Simulation summary

| Formula | Symmetry | Theory | Result | lab value |
|---|---|---|---|---|
| L21 Mn2VGa | - | r2SCAN | cell parameter a 6.060 Å | a = 5.914 Å (polycrystal, powder XRD) |
| RhGa3 | P4_2/mnm, No. 136 | revTPSS | cell parameter a 6.471 Å; c-axis lattice parameter 6.511 Å | a = 6.481, c = 6.527 Å (powder XRD) |